We ran Boltzmann equation in the hybrid HSE06 on Cl4GdLi [I41/a] (temperature: 300) (remark: without scattering by spins) and found that its average κL at 300 K (HSE06, BTE) is 1.43 W/m·K, its lowest directional lattice thermal conductivity at 300 K from the Boltzmann transport equation with HSE06 is 1.38 W/m·K and its κph anisotropy ratio (max/min, 300 K, HSE06-BTE) is 1.11. We ran r2SCANh on LuAuO2 [R-3m] and found that its calculated VBM–CBM gap is 3.52 eV. We ran r2SCAN+rVV10 on Cd2CuGaTe4 [I-4] and found that its modulus of elasticity in shear is 19 GPa and its E-modulus is 51 GPa. We ran DFT-r2SCAN on a (2 2 1) slab of Cu3Au-type Ir3Ti and found that its E_surf is 2.97 J/m^2. When MgZrO3 [R3c] is calculated with DFT-r2SCAN, the average volume per atom is 11.5 A^3/atom. We ran a fit to the RPA's screening (on r2SCAN's bands) on As4Ba4Hf [P42/nmc] and found that its inverse screening length is 1.16 Å⁻¹. We ran r2SCAN, intrinsic part, bands filled at 300 K on Ca3PtZn2 [Pnma] and found that its σSH (r2SCAN, spin ∥ spin current) is 219 ħ/e S/cm and its spin Hall conductivity (r2SCAN) is -107 ħ/e S/cm. Experimentally, CsLaTe3Zn (Cmcm) has a band gap of 2.12 eV (orthorhombic, approximate). We ran evGW0 on CsLaTe3Zn [Cmcm] and found that its calculated VBM–CBM gap is 2.93 eV. In experiments on Mg2Ge (Fm-3m), the smallest direct gap is 1.64 eV (antifluorite, E0 transition at k = 0, tentative assignment, electroreflectance), the band gap is 0.54 eV (polycrystal) and the density is 3.08 g/cm³ (antifluorite). We ran DFT-HSE06 on antifluorite magnesium germanide [Fm-3m] and found that its calculated smallest direct band-gap energy Eg,dir is 1.72 eV, its calculated energy gap including spin-orbit interaction is 0.45 eV, its mass density is 3.10 g/cc and its signed distance to the hull of all other phases (positive above) is -74 meV per atom. We ran DFT-PBEsol on Bi24Nb2O41 [P222] and found that its highest longitudinal piezoelectric stress constant is 0.36 C m⁻², its highest longitudinal piezoelectric charge constant is 8.2 pC/N, its maximum longitudinal piezoelectric voltage coefficient is 25.6 mV m/N, its largest shear piezoelectric strain constant is 28.2 pC/N, its hydrostatic piezoelectric coefficient dh is 0.0 pC/N and its largest squared coupling factor of the longitudinal thickness mode is 0.5 %. We ran DFT-r2SCAN on ScZrRu2 [Fm-3m] and found that its total magnetic moment per atom is 0.00 μB/atom. We ran DFT-r2SCAN on a (2 0 1) slab of AgCaZn [Pnma] and found that its work function Φ is 3.20 eV. We ran DFT-r2SCAN on MoTa8 [I4/mmm] and found that its modulus of elasticity in shear is 71 GPa and its E-modulus is 191 GPa. When HgSe4Zn3 [Pmn21] is calculated with r2SCAN's bands fitted to HSE06's (with spin-orbit coupling), the input bandgap (HSE06+SOC) is 1.50 eV. When Ag2SiTe4Zn [I-4] is calculated with DFT-r2SCAN, the average volume per atom is 29.9 A^3/atom. When Cd4Se3S [R3m] is calculated with DFT-r2SCAN, the bulk elastic modulus is 53 GPa. When WS2 [R3m] is calculated with HSE06+D3, the total magnetic moment per atom is 0.00 μB/atom. In experiments on Ni (Fm-3m), the density is 8.8 g/cm³ (fcc, 298 K) and the cohesive energy is 4.45 eV per atom. When fcc nickel is calculated with DFT-r2SCAN, the mass density is 9.27 g/cc, the signed distance to the hull of all other phases (positive above) is 0 meV per atom, the cohesive energy (E_coh) is 4.65 eV atom⁻¹ and the DOS at the Fermi level is 1.18 per eV per atom. We ran strained cells' stresses (r2SCAN) on Bi3O7Sb [P-1] and found that its longitudinal elastic constant cl (input to AMSET) is 144 GPa. We ran DFT-r2SCAN on Ti3W [P21/m] and found that its bulk elastic modulus is 137 GPa. When Nb2Si [I4/mcm] is calculated with DFT-r2SCAN, the transport spin polarization (negative if minority spins dominate) is 0.00 %, the lowest Drude plasma frequency in any crystal direction is 2.87 eV, the free-carrier plasma frequency along the direction where it is highest is 3.85 eV, the ρλ product is 17.5 10⁻¹⁶ Ω m², the ρλ along the best axis is 13.6 10⁻¹⁶ Ω m² and the resistivity scaling figure of merit ρ0 × λ (worst axis) is 20.5 10⁻¹⁶ Ω m². We ran DFT-r2SCAN on La3O6Zn [Cmc21] and found that its mass density is 6.02 g/cc, its signed distance to the hull of all other phases (positive above) is 89 meV per atom, its cohesive energy (E_coh) is 6.05 eV atom⁻¹ and its DOS at the Fermi level is 0.25 per eV per atom. When hcp magnesium is calculated with anisotropic Eliashberg theory in r2SCAN, the Tc (anisotropic Eliashberg, r2SCAN, any SOC correction included) is 0.0 K. When As2Rh3Sr [C2/m] is calculated with DFT-r2SCAN, the average volume per atom is 17.5 A^3/atom.